DFT results

In experiments on VCdCuO4 (Cmcm), the volume is 12.72 Å³/atom (diffraction). r²SCAN predicts that VCdCuO4 (Cmcm) has a mean atomic volume of 12.5 Å³ per atom.
r²SCAN+U predicts that SrY7Cr8Te8O48 (P-1) has a formation energy per atom of -2.36 eV/atom.
r²SCAN+U predicts that MnPb2TeO6 (Fm-3m) has a net magnetization of 0.00 μB per atom.
r²SCAN predicts that α-tungsten trioxide(1 0 1) (P4/nmm) has a surface energy per unit area of 0.46 J/m^2.
r²SCAN predicts that TiZrHf6(10-11) (P-6m2) has a surface energy per unit area of 2.05 J/m^2.
an optimally tuned hybrid with spin-orbit coupling gives benitoite-type BaSi4O9 a calculated E_g of 8.04 eV.
HSE06+D3 gives GaInZnTe4 (I-4) a formation energy per atom of -0.44 eV/atom.
r²SCAN predicts that Ba24Sc23O60As (Pm) has a calculated E_g of 2.47 eV.
r²SCAN predicts that Lu2BaO4 (Pnma) has a formation energy per atom of -3.58 eV/atom.
r²SCAN+rVV10 predicts that the (1 0 -2) surface plane of realgar (tetraarsenic tetrasulfide) (P21/c) has a surface energy per unit area of 0.19 J/m^2.
r²SCAN gives Pd4Fe3 (I4/mmm) a mean atomic volume of 13.9 Å³ per atom.
r²SCAN+D4 gives As2Se (P-3m1) a modulus of rigidity of 23 GPa and a Young's modulus of elasticity of 58 GPa.
r²SCAN predicts that B2 IrSc(1 1 0) (Pm-3m) has an energy of adsorption of H2O (r²SCAN meta-GGA) of -0.85 eV, an energy of adsorption of NH3 (r²SCAN meta-GGA) of -0.99 eV and a ΔE_ad(H2O) − ΔE_ad(NH3) from DFT with r²SCAN of 0.141 eV.
HSE06 predicts that NaAu(SeO3)2 (P-1) has a net magnetization of 0.00 μB per atom.
r²SCAN gives Tm2Ba3O6 (I4/mmm) a theoretical density of 7.04 g/cm3 and an energy relative to competing phases of 27 meV atom⁻¹.
r²SCAN gives NiSmSi3 (Cmmm) a theoretical density of 5.82 g/cm3, an energy relative to competing phases of -2 meV atom⁻¹ and a total DOS at the Fermi energy of 0.24 per eV per atom.